GaB$_{3}$As$_{4}$ in I-42m by HSE06 with spin-orbit coupling -> HSE06 direct–fundamental gap difference including SOC 0.15 eV, decrease in the HSE06 bandgap on including SOC 0.09 eV
Bi$_{4}$Ti$_{3}$O$_{12}$ in Pc by r²SCAN -> clamped-ion permittivity ε$_{∞}$ computed with the r2SCAN functional 6.24
SrCa$_{3}$Y$_{2}$Hf$_{8}$Cu$_{3}$Te$_{6}$ in Cmmm by r²SCAN -> magnetic moment 0.0 μB per atom
RbAsN$_{2}$ in Cmce by r²SCAN -> mass per unit volume 4.48 g/cm3, energy relative to competing phases 306 meV per atom, cohesive energy 3.29 eV per atom
RhVO4 in Cmcm by r2SCAN+U -> bulk modulus B 107 GPa
LuNi$_{5}$ in P6/mmm by r²SCAN -> bulk modulus B 173 GPa
SrSi$_{2}$S$_{5}$ in I-42d by r²SCAN -> magnetic moment 0.0 μB per atom
Cu$_{2}$ZnTiO$_{4}$ in C2/m by r²SCAN -> enthalpy of formation -1.8 eV per atom
Au$_{3}$TaS$_{4}$ in P-43m by r²SCAN -> atomic volume 26 Å³ per atom
CuInTe$_{2}$ in P4$_{1}$2$_{1}$2 by HSE06 -> calculated band gap 1.0 eV [experimental value: CuInTe2 (I-42d): band gap = 0.95 eV]
Li$_{5}$CoN$_{3}$ in C222$_{1}$ by r²SCAN -> magnetic moment 0.0 μB per atom
Ca$_{10}$NiCr$_{9}$O$_{36}$(O$_{2}$)$_{2}$ in F222 by r2SCAN+U -> atomic volume 14 Å³ per atom
Ni2BeSi in Fm-3m by r²SCAN -> atomic volume 10 Å³ per atom
La$_{3}$CNCl$_{2}$ in R3m by r2SCAN+rVV10 -> atomic volume 24 Å³ per atom
Ni$_{2}$SiP$_{3}$(001) surface in P2$_{1}$, slab: large by r²SCAN -> ΔE_C* (r2SCAN) 3.19 eV, ΔE_O* (r2SCAN) 0.08 eV, difference in adsorption energies (C minus O) at the r²SCAN level 3.11 eV
TlSbO$_{2}$ in Pbcm by r2SCAN+rVV10 -> enthalpy of formation -1.1 eV per atom
LiPb3SiSe4Br3 in P-3, (21-31) surface by r²SCAN -> surface energy σ 0.2 J m-2
SrBON in P2$_{1}$/c by an estimate of Ce³⁺'s light (r2SCAN+U ΔSCF and a learned potential's force constants) -> Ce(III) luminescence Stokes shift (est.) 0.21 eV, estimated PL linewidth of each Ce(III) doublet component at room temperature 189 meV
Ca$_{2}$Al$_{2}$O$_{5}$(100) surface in Pmna by r²SCAN (remark: perhaps lowered by a distortion) -> surface energy σ 0.9 J m-2
Sc$_{4}$Zr$_{9}$S$_{24}$ in C2/m by r²SCAN -> mass per unit volume 3.35 g/cm3, energy relative to competing phases 23 meV per atom, cohesive energy 5.61 eV per atom
Co$_{2}$SnAs in P2$_{1}$/c by r2SCAN+rVV10 -> enthalpy of formation -0.1 eV per atom
Mg$_{3}$TeO$_{6}$ in Ia-3 by r²SCAN -> mass per unit volume 4.53 g/cm3, energy relative to competing phases 28 meV per atom, cohesive energy 4.75 eV per atom [experimental value: Mg3TeO6 (R-3): density = 4.45 g/cm³ (single crystal, X-ray density, X-ray diffraction)]
D8m V$_{5}$Si$_{3}$(100) surface by r²SCAN -> surface energy σ 2.8 J m-2
SrPtO$_{3}$ in Pbca by r²SCAN -> enthalpy of formation -1.7 eV per atom